Calculated properties

r²SCAN+SOC predicts that Ca incorporated on the Rb sublattice in monoclinic CuKRbAs (P21/m) (site fraction 1/8) (remark: doubtful: it includes the strain energy of another functional's geometry) has a ΔE_sub of 0.64 eV. PBEsol predicts that C14 Fe2Hf (P63/mmc) has a cell volume per atom of 13.5 Å3/atom. r2SCAN gives the (11-20) surface of hexagonal ZnIr3 (P-6m2) (5.4 Å thin film) a vacuum work function of 4.79 eV. HSE06 predicts that Ge incorporated on the Ga sublattice in hexagonal Ga2Cu3Y (P63/mmc) (site fraction 1/12) has a ΔE_sub of -0.18 eV. r2SCAN predicts that rhombohedral Co12Ir3RuNb8 (R-3m) (remark: doubtful: the cell and its end members may not have kept one structure) has an energy relative to the composition-weighted average of Nb2IrCo3 and Nb2RuCo3 in their R-3m forms of 0.913 meV per atom. PBEsol predicts that trigonal AlYSi2 (P-3m1) has a wavenumber of the lowest-lying optical phonon at the Brillouin zone centre (negative if imaginary) of 98.13 cm⁻¹. r2SCAN predicts that Pb incorporated on the Ga sublattice (site 2 of 2) in trigonal AlGaB2N4 (P3m1) (Pb doping level: 25%) has a length of lattice vector a of 2.880 Å, a c-axis lattice parameter of 19.48 Å, a mean dopant-site bond length (CN = 4) of 2.271 Å and a change in average atomic volume of 4.332 %. r²SCAN50 gives orthorhombic ordered Al0.5In0.5S (Pmn21) a calculated band gap of 4.62 eV. DD-r²SCANH gives Te incorporated on the I sublattice in trigonal CrLiCs2I6 (P-3m1) (site fraction 1/18) (remark: doubtful) a calculated max. energy gap near EF of 2.287 eV. r²SCAN+rVV10 gives the (101) surface of tetragonal Sn4NiIr (P4/mmm) (14.5 Å thin film) a vacuum work function of 4.43 eV. r2SCAN gives Mg incorporated on the Cd sublattice (site 1 of 2) in monoclinic Zn5Cd2S7 (Cm) (site fraction 1/4) a length of lattice vector a of 12.93 Å, a length of lattice vector b of 3.880 Å, a c-axis lattice parameter of 11.73 Å, a mean dopant-site bond length (CN = 4) of 2.439 Å and a change in average atomic volume of -0.750 %. r2SCAN predicts that the neutral As vacancy in tetragonal RhLaAsO (P4/nmm) (32-atom supercell) has an average DOS within approximately ±0.4 eV of the Fermi level of 0.345 states/eV per atom. r²SCAN+rVV10+SOC gives AgCu2TiS4 (I-42m) an average DOS within approximately ±0.4 eV of the Fermi level of 0.653 states/eV per atom. HISS gives Fe2P-type FeMnP an average DOS within approximately ±0.4 eV of the Fermi level of 0.198 states/eV per atom, a spin polarisation near the Fermi level of 60.44 % and a largest local magnetic moment (spin contribution) of 3.811 μ_B. When FeMnP (Pnma) is measured, the ordered moment is 2.6 μB (for Mn). PBEsol+DMFT gives Sn incorporated on the Al sublattice in hexagonal AlTa2TiC2 (P63/mmc) (site fraction 1/8) a largest screened d-shell local moment in the paramagnetic phase of 0.033 μ_B and a maximum instantaneous local moment of a d shell of 1.525 μ_B. PET-OMat-S (machine-learned potential) gives In8PAs3Sb4 (Pmm2) a ΔHf of -0.15 eV/atom.